orthorhombic intermetallic MnSnBi (Fmmm), biaxial ε∥ = -0.75%, (010) plane by PBE => net spin moment 1.01 Bohr magnetons per atom
monoclinic intermetallic Fe2Co2Pd3Ni (P2/m), biaxial ε∥ = -1.6%, (001) plane by PW91 => calculated energy gap 0.00 eV
orthorhombic lead tin titanium oxide Pb2SnTiO6 (Pmm2) by MACE-MPA-0 (machine-learned potential) => Hill shear modulus 33.32 GPa, Hill-averaged Young's modulus 86.75 GPa, νH 0.302, longitudinal sound velocity vl (polycrystalline) 3.933 km/s, transverse elastic wave velocity in the polycrystal 2.095 km/s, θD from elastic constants 283.8 K
antiperovskite NTi3Tl by r2SCAN => K0 165 GPa
B2 nickel monoaluminide (Pm-3m) by rev-vdW-DF2 => mean atomic volume 11.9 Å³ per atom; vs observed: volume = 11.96 Å³/atom (diffraction)
rhombohedral CdHgSeTe (R3m) by LDA => formation energy per atom -0.21 eV per atom
orthorhombic bismuth selenide bromide (Pnma), using the BiSBr cell parameters by r²SCAN+D3(BJ) => wavenumber of the lowest-lying optical phonon at the Brillouin zone centre (negative if imaginary) 27.81 cm⁻¹
orthorhombic CHf2N3Ti2 (Pmm2), +3% (010) biaxial strain, out-of-plane dimension fixed by PET-OMAD-S (machine-learned potential) => energy difference ΔE with respect to the unstrained lattice 34.58 meV atom⁻¹, mean in-plane normal stress in the tension-positive convention 16.01 GPa